formula & symmetry & method & remark & formation enthalpy [eV/atom] & lab value \\
\hline
Sc3SnGe & Pm-3m & PET-OMat-S (machine-learned potential) & - & -0.41 & - \\
A-La2O3 & - & DFT (PBE) & - & -3.40 & formation enthalpy = -1793 kJ/mol (298 K, combustion calorimetry) \\
ordered In0.25Ga0.75Te & P3m1 & SevenNet-0+D3(BJ) (machine-learned potential) & - & -0.30 & - \\
ordered AlP0.5As0.5 & P213 & r2SCAN meta-GGA & doubtful: it includes the strain energy of another functional's geometry & -0.49 & - \\
CuGaSeTe & I4mm & DFT-LDA & - & -0.10 & - \\
Mg4As2BrCl & P2/m & PBE+D3 & doubtful: it includes the strain energy of another functional's geometry & -1.06 & - \\
K2O6BrCl & Cm & DFT (PBE) & - & -0.76 & - \\
ordered Sn0.4Si0.6 & R3m & PET-OMat-S (machine-learned potential) & - & 0.16 & - \\
CuAu-I-type MnPd & - & PW91 & doubtful: it includes the strain energy of another functional's geometry & -0.23 & - \\
SnReS3Se & P3m1 & LAK & doubtful: it includes the strain energy of another functional's geometry & -0.16 & - \\
NaSn2As2 & R-3m & DFT-LDA & - & -0.28 & - \\
PbCr2O4 & Ama2 & PBE+U & - & -1.74 & - \\
GeBiSbSe4 & I-4m2 & DFT (PBE) & doubtful: it includes the strain energy of another functional's geometry & -0.18 & - \\
PbZnSeTe & R3m & PET-OMAD-S (machine-learned potential) & - & -0.34 & - \\
CsSrClI2 & P4/mmm & DFT (PBE) & - & -1.95 & - \\
ZrTi3Si3Ge & Pm & DFT (PBE) & doubtful: it includes the strain energy of another functional's geometry & -0.74 & - \\
ordered Cd0.75Zn0.25Te & Cm & revPBE+D3(BJ) & doubtful: it includes the strain energy of another functional's geometry & -0.26 & - \\
ordered Al0.5In0.5N & P-6m2 & PET-OMAD-S (machine-learned potential) & doubtful: it includes the strain energy of another functional's geometry & 0.01 & - \\
Y2GaAlO6 & R3 & DFT (PBEsol) & - & -3.07 & - \\
Ba2SrMn5 & Ama2 & DFT (PBE) & - & 0.52 & - \\
NbMoO4 & Cm & DFT (PBE) & doubtful: it includes the strain energy of another functional's geometry & -2.03 & - \\
WHfSSe3 & P3m1 & optB88-vdW & doubtful: it includes the strain energy of another functional's geometry & -0.92 & - \\
Co2NiSi6 & P-3m1 & r2SCAN meta-GGA & - & -0.43 & - \\
CdZnNI & R3m & DFT (PBE) & - & 0.24 & - \\